formula	symmetry	measured	functional	remark	result
FO3V2	Cmcm	-	HSE	without scattering by spins	phonon thermal conductivity along a at 300 K from the BTE with HSE06 force constants 21.57 W/(m·K); BTE-calculated LTC along the b axis at 300 K using HSE06 12.31 W/(m·K); BTE-predicted c-direction phonon thermal conductivity κph at 300 K in HSE06 24.50 W/(m·K); orientation-averaged phonon thermal conductivity at 300 K excluding phonon-isotope scattering (BTE with the HSE06 hybrid functional) 19.47 W/(m·K); largest principal value of the lattice thermal conductivity tensor at 300 K (HSE06, phonon BTE) 24.50 W/(m·K)
CdCu2Ga2S8Zn3	P1	-	HSE	-	phonon thermal conductivity along a at 300 K from the BTE with HSE06 force constants 8.70 W/(m·K); BTE-calculated LTC along the b axis at 300 K using HSE06 8.32 W/(m·K); BTE-predicted c-direction phonon thermal conductivity κph at 300 K in HSE06 7.73 W/(m·K); phonon mean free path at which the normalized cumulative κL reaches 0.5 (BTE with HSE06, T = 300 K) 252.3 nm; orientation-averaged phonon thermal conductivity at 300 K excluding phonon-isotope scattering (BTE with the HSE06 hybrid functional) 8.35 W/(m·K); τ_4ph⁻¹/τ_tot⁻¹ for heat-carrying phonons at T = 300 K (HSE06, Boltzmann equation) 13.4 %
orthorhombic MgSiN2	Pna21	thermal conductivity 23 W/(m K) (polycrystal, 300 K)	HSE	-	phonon thermal conductivity along a at 300 K from the BTE with HSE06 force constants 53.64 W/(m·K); BTE-calculated LTC along the b axis at 300 K using HSE06 61.08 W/(m·K); BTE-predicted c-direction phonon thermal conductivity κph at 300 K in HSE06 60.85 W/(m·K); phonon mean free path at which the normalized cumulative κL reaches 0.5 (BTE with HSE06, T = 300 K) 215.5 nm; orientation-averaged phonon thermal conductivity at 300 K excluding phonon-isotope scattering (BTE with the HSE06 hybrid functional) 61.22 W/(m·K); τ_4ph⁻¹/τ_tot⁻¹ for heat-carrying phonons at T = 300 K (HSE06, Boltzmann equation) 2.1 %
Zn4BeS5	I-4m2	-	HSE	-	phonon thermal conductivity along a at 300 K from the BTE with HSE06 force constants 21.10 W/(m·K); BTE-calculated LTC along the b axis at 300 K using HSE06 21.10 W/(m·K); BTE-predicted c-direction phonon thermal conductivity κph at 300 K in HSE06 15.47 W/(m·K); phonon mean free path at which the normalized cumulative κL reaches 0.5 (BTE with HSE06, T = 300 K) 252.9 nm; orientation-averaged phonon thermal conductivity at 300 K excluding phonon-isotope scattering (BTE with the HSE06 hybrid functional) 20.27 W/(m·K); 4ph share of heat-carrying phonon scattering at T = 300 K in HSE06 12 %
AgGa5Se8	P-42m	-	HSE	-	phonon thermal conductivity along a at 300 K from the BTE with HSE06 force constants 4.10 W/(m·K); BTE-calculated LTC along the b axis at 300 K using HSE06 4.10 W/(m·K); BTE-predicted c-direction phonon thermal conductivity κph at 300 K in HSE06 1.28 W/(m·K); phonon mean free path at which the normalized cumulative κL reaches 0.5 (BTE with HSE06, T = 300 K) 63.2 nm; orientation-averaged phonon thermal conductivity at 300 K excluding phonon-isotope scattering (BTE with the HSE06 hybrid functional) 3.21 W/(m·K); τ_4ph⁻¹/τ_tot⁻¹ for heat-carrying phonons at T = 300 K (HSE06, Boltzmann equation) 15.4 %
CuGeHo3S7	P6_3	-	HSE	-	phonon thermal conductivity along a at 300 K from the BTE with HSE06 force constants 1.71 W/(m·K); BTE-calculated LTC along the b axis at 300 K using HSE06 1.71 W/(m·K); BTE-predicted c-direction phonon thermal conductivity κph at 300 K in HSE06 2.01 W/(m·K); phonon mean free path at which the normalized cumulative κL reaches 0.5 (BTE with HSE06, T = 300 K) 37.5 nm; orientation-averaged phonon thermal conductivity at 300 K excluding phonon-isotope scattering (BTE with the HSE06 hybrid functional) 1.83 W/(m·K); τ_4ph⁻¹/τ_tot⁻¹ for heat-carrying phonons at T = 300 K (HSE06, Boltzmann equation) 6.6 %
Al2Cu2S3Te	C2	-	HSE	-	phonon thermal conductivity along a at 300 K from the BTE with HSE06 force constants 4.98 W/(m·K); BTE-calculated LTC along the b axis at 300 K using HSE06 3.86 W/(m·K); BTE-predicted c-direction phonon thermal conductivity κph at 300 K in HSE06 4.72 W/(m·K); phonon mean free path at which the normalized cumulative κL reaches 0.5 (BTE with HSE06, T = 300 K) 126.8 nm; orientation-averaged phonon thermal conductivity at 300 K excluding phonon-isotope scattering (BTE with the HSE06 hybrid functional) 4.54 W/(m·K); τ_4ph⁻¹/τ_tot⁻¹ for heat-carrying phonons at T = 300 K (HSE06, Boltzmann equation) 13.4 %
ilmenite-type O3SnZn	R-3	-	HSE	-	phonon thermal conductivity along a at 300 K from the BTE with HSE06 force constants 7.25 W/(m·K); BTE-calculated LTC along the b axis at 300 K using HSE06 7.25 W/(m·K); BTE-predicted c-direction phonon thermal conductivity κph at 300 K in HSE06 5.05 W/(m·K); phonon mean free path at which the normalized cumulative κL reaches 0.5 (BTE with HSE06, T = 300 K) 38.3 nm; orientation-averaged phonon thermal conductivity at 300 K excluding phonon-isotope scattering (BTE with the HSE06 hybrid functional) 6.59 W/(m·K); 4ph share of heat-carrying phonon scattering at T = 300 K in HSE06 12.7 %
chalcopyrite As2BeSn	-	-	HSE	-	phonon thermal conductivity along a at 300 K from the BTE with HSE06 force constants 28.23 W/(m·K); BTE-calculated LTC along the b axis at 300 K using HSE06 28.23 W/(m·K); BTE-predicted c-direction phonon thermal conductivity κph at 300 K in HSE06 24.99 W/(m·K); phonon mean free path at which the normalized cumulative κL reaches 0.5 (BTE with HSE06, T = 300 K) 253.1 nm; orientation-averaged phonon thermal conductivity at 300 K excluding phonon-isotope scattering (BTE with the HSE06 hybrid functional) 29.11 W/(m·K); τ_4ph⁻¹/τ_tot⁻¹ for heat-carrying phonons at T = 300 K (HSE06, Boltzmann equation) 7.2 %
Ba3(BO3)P	P63/mmc	-	HSE	-	phonon thermal conductivity along a at 300 K from the BTE with HSE06 force constants 1.58 W/(m·K); BTE-calculated LTC along the b axis at 300 K using HSE06 1.58 W/(m·K); BTE-predicted c-direction phonon thermal conductivity κph at 300 K in HSE06 1.38 W/(m·K); phonon mean free path at which the normalized cumulative κL reaches 0.5 (BTE with HSE06, T = 300 K) 29.0 nm; orientation-averaged phonon thermal conductivity at 300 K excluding phonon-isotope scattering (BTE with the HSE06 hybrid functional) 1.54 W/(m·K); τ_4ph⁻¹/τ_tot⁻¹ for heat-carrying phonons at T = 300 K (HSE06, Boltzmann equation) 11.1 %
B2MgO4	C2/c	-	HSE	-	phonon thermal conductivity along a at 300 K from the BTE with HSE06 force constants 14.20 W/(m·K); BTE-calculated LTC along the b axis at 300 K using HSE06 18.07 W/(m·K); BTE-predicted c-direction phonon thermal conductivity κph at 300 K in HSE06 28.31 W/(m·K); phonon mean free path at which the normalized cumulative κL reaches 0.5 (BTE with HSE06, T = 300 K) 29.6 nm; orientation-averaged phonon thermal conductivity at 300 K excluding phonon-isotope scattering (BTE with the HSE06 hybrid functional) 19.80 W/(m·K); τ_4ph⁻¹/τ_tot⁻¹ for heat-carrying phonons at T = 300 K (HSE06, Boltzmann equation) 7.4 %
BiINiO6	P-31c	-	HSE	without scattering by spins	phonon thermal conductivity along a at 300 K from the BTE with HSE06 force constants 4.31 W/(m·K); BTE-calculated LTC along the b axis at 300 K using HSE06 4.31 W/(m·K); BTE-predicted c-direction phonon thermal conductivity κph at 300 K in HSE06 3.72 W/(m·K); orientation-averaged phonon thermal conductivity at 300 K excluding phonon-isotope scattering (BTE with the HSE06 hybrid functional) 4.13 W/(m·K); largest principal value of the lattice thermal conductivity tensor at 300 K (HSE06, phonon BTE) 4.31 W/(m·K)
As4Ga4HgSe	R3m	-	HSE	-	phonon thermal conductivity along a at 300 K from the BTE with HSE06 force constants 7.46 W/(m·K); BTE-calculated LTC along the b axis at 300 K using HSE06 7.46 W/(m·K); BTE-predicted c-direction phonon thermal conductivity κph at 300 K in HSE06 2.31 W/(m·K); phonon mean free path at which the normalized cumulative κL reaches 0.5 (BTE with HSE06, T = 300 K) 28.6 nm; orientation-averaged phonon thermal conductivity at 300 K excluding phonon-isotope scattering (BTE with the HSE06 hybrid functional) 5.83 W/(m·K); τ_4ph⁻¹/τ_tot⁻¹ for heat-carrying phonons at T = 300 K (HSE06, Boltzmann equation) 17.4 %
CoLaN3	C2/m	-	HSE	-	phonon thermal conductivity along a at 300 K from the BTE with HSE06 force constants 3.36 W/(m·K); BTE-calculated LTC along the b axis at 300 K using HSE06 1.88 W/(m·K); BTE-predicted c-direction phonon thermal conductivity κph at 300 K in HSE06 1.95 W/(m·K); phonon mean free path at which the normalized cumulative κL reaches 0.5 (BTE with HSE06, T = 300 K) 19.6 nm; orientation-averaged phonon thermal conductivity at 300 K excluding phonon-isotope scattering (BTE with the HSE06 hybrid functional) 2.41 W/(m·K); τ_4ph⁻¹/τ_tot⁻¹ for heat-carrying phonons at T = 300 K (HSE06, Boltzmann equation) 25.0 %
In2O5Ti	Pnma	-	HSE	-	phonon thermal conductivity along a at 300 K from the BTE with HSE06 force constants 5.04 W/(m·K); BTE-calculated LTC along the b axis at 300 K using HSE06 5.70 W/(m·K); BTE-predicted c-direction phonon thermal conductivity κph at 300 K in HSE06 4.12 W/(m·K); phonon mean free path at which the normalized cumulative κL reaches 0.5 (BTE with HSE06, T = 300 K) 46.1 nm; orientation-averaged phonon thermal conductivity at 300 K excluding phonon-isotope scattering (BTE with the HSE06 hybrid functional) 4.97 W/(m·K); τ_4ph⁻¹/τ_tot⁻¹ for heat-carrying phonons at T = 300 K (HSE06, Boltzmann equation) 6.0 %
InO8V3	P1	-	HSE	without scattering by spins	phonon thermal conductivity along a at 300 K from the BTE with HSE06 force constants 3.97 W/(m·K); BTE-calculated LTC along the b axis at 300 K using HSE06 3.91 W/(m·K); BTE-predicted c-direction phonon thermal conductivity κph at 300 K in HSE06 2.73 W/(m·K); orientation-averaged phonon thermal conductivity at 300 K excluding phonon-isotope scattering (BTE with the HSE06 hybrid functional) 3.61 W/(m·K); largest principal value of the lattice thermal conductivity tensor at 300 K (HSE06, phonon BTE) 4.32 W/(m·K)
Ca4O6Zr	R-3c	-	HSE	-	phonon thermal conductivity along a at 300 K from the BTE with HSE06 force constants 1.56 W/(m·K); BTE-calculated LTC along the b axis at 300 K using HSE06 1.56 W/(m·K); BTE-predicted c-direction phonon thermal conductivity κph at 300 K in HSE06 2.94 W/(m·K); phonon mean free path at which the normalized cumulative κL reaches 0.5 (BTE with HSE06, T = 300 K) 3.1 nm; orientation-averaged phonon thermal conductivity at 300 K excluding phonon-isotope scattering (BTE with the HSE06 hybrid functional) 2.02 W/(m·K); τ_4ph⁻¹/τ_tot⁻¹ for heat-carrying phonons at T = 300 K (HSE06, Boltzmann equation) 16.7 %
beta-PtO2	Pnnm	-	HSE	-	phonon thermal conductivity along a at 300 K from the BTE with HSE06 force constants 62.41 W/(m·K); BTE-calculated LTC along the b axis at 300 K using HSE06 62.89 W/(m·K); BTE-predicted c-direction phonon thermal conductivity κph at 300 K in HSE06 116.75 W/(m·K); phonon mean free path at which the normalized cumulative κL reaches 0.5 (BTE with HSE06, T = 300 K) 104.3 nm; orientation-averaged phonon thermal conductivity at 300 K excluding phonon-isotope scattering (BTE with the HSE06 hybrid functional) 82.38 W/(m·K); τ_4ph⁻¹/τ_tot⁻¹ for heat-carrying phonons at T = 300 K (HSE06, Boltzmann equation) 5.6 %
Al5CuS8	P-42m	-	HSE	-	phonon thermal conductivity along a at 300 K from the BTE with HSE06 force constants 8.29 W/(m·K); BTE-calculated LTC along the b axis at 300 K using HSE06 8.29 W/(m·K); BTE-predicted c-direction phonon thermal conductivity κph at 300 K in HSE06 4.14 W/(m·K); phonon mean free path at which the normalized cumulative κL reaches 0.5 (BTE with HSE06, T = 300 K) 107.4 nm; orientation-averaged phonon thermal conductivity at 300 K excluding phonon-isotope scattering (BTE with the HSE06 hybrid functional) 6.96 W/(m·K); τ_4ph⁻¹/τ_tot⁻¹ for heat-carrying phonons at T = 300 K (HSE06, Boltzmann equation) 10.1 %
CdSSeZn	I2_12_12_1	-	HSE	-	phonon thermal conductivity along a at 300 K from the BTE with HSE06 force constants 8.44 W/(m·K); BTE-calculated LTC along the b axis at 300 K using HSE06 8.13 W/(m·K); BTE-predicted c-direction phonon thermal conductivity κph at 300 K in HSE06 7.37 W/(m·K); phonon mean free path at which the normalized cumulative κL reaches 0.5 (BTE with HSE06, T = 300 K) 195.3 nm; orientation-averaged phonon thermal conductivity at 300 K excluding phonon-isotope scattering (BTE with the HSE06 hybrid functional) 8.15 W/(m·K); τ_4ph⁻¹/τ_tot⁻¹ for heat-carrying phonons at T = 300 K (HSE06, Boltzmann equation) 14.8 %
Cs2Te3Th	C2/m	-	HSE	-	phonon thermal conductivity along a at 300 K from the BTE with HSE06 force constants 0.47 W/(m·K); BTE-calculated LTC along the b axis at 300 K using HSE06 0.37 W/(m·K); BTE-predicted c-direction phonon thermal conductivity κph at 300 K in HSE06 0.36 W/(m·K); phonon mean free path at which the normalized cumulative κL reaches 0.5 (BTE with HSE06, T = 300 K) 4.2 nm; orientation-averaged phonon thermal conductivity at 300 K excluding phonon-isotope scattering (BTE with the HSE06 hybrid functional) 0.39 W/(m·K); τ_4ph⁻¹/τ_tot⁻¹ for heat-carrying phonons at T = 300 K (HSE06, Boltzmann equation) 25.5 %
MgO3Zr	R3c	-	HSE	-	phonon thermal conductivity along a at 300 K from the BTE with HSE06 force constants 9.89 W/(m·K); BTE-calculated LTC along the b axis at 300 K using HSE06 9.89 W/(m·K); BTE-predicted c-direction phonon thermal conductivity κph at 300 K in HSE06 11.11 W/(m·K); phonon mean free path at which the normalized cumulative κL reaches 0.5 (BTE with HSE06, T = 300 K) 46.7 nm; orientation-averaged phonon thermal conductivity at 300 K excluding phonon-isotope scattering (BTE with the HSE06 hybrid functional) 10.44 W/(m·K); τ_4ph⁻¹/τ_tot⁻¹ for heat-carrying phonons at T = 300 K (HSE06, Boltzmann equation) 3.7 %
AlCd2CuSe4	I-4	-	HSE	-	phonon thermal conductivity along a at 300 K from the BTE with HSE06 force constants 4.26 W/(m·K); BTE-calculated LTC along the b axis at 300 K using HSE06 4.26 W/(m·K); BTE-predicted c-direction phonon thermal conductivity κph at 300 K in HSE06 3.60 W/(m·K); phonon mean free path at which the normalized cumulative κL reaches 0.5 (BTE with HSE06, T = 300 K) 155.3 nm; orientation-averaged phonon thermal conductivity at 300 K excluding phonon-isotope scattering (BTE with the HSE06 hybrid functional) 4.08 W/(m·K); 4ph share of heat-carrying phonon scattering at T = 300 K in HSE06 15.4 %
Na3Mg2SbS6	C2/m	-	HSE	-	phonon thermal conductivity along a at 300 K from the BTE with HSE06 force constants 2.99 W/(m·K); BTE-calculated LTC along the b axis at 300 K using HSE06 2.68 W/(m·K); BTE-predicted c-direction phonon thermal conductivity κph at 300 K in HSE06 1.92 W/(m·K); phonon mean free path at which the normalized cumulative κL reaches 0.5 (BTE with HSE06, T = 300 K) 13.0 nm; orientation-averaged phonon thermal conductivity at 300 K excluding phonon-isotope scattering (BTE with the HSE06 hybrid functional) 2.49 W/(m·K); τ_4ph⁻¹/τ_tot⁻¹ for heat-carrying phonons at T = 300 K (HSE06, Boltzmann equation) 9.0 %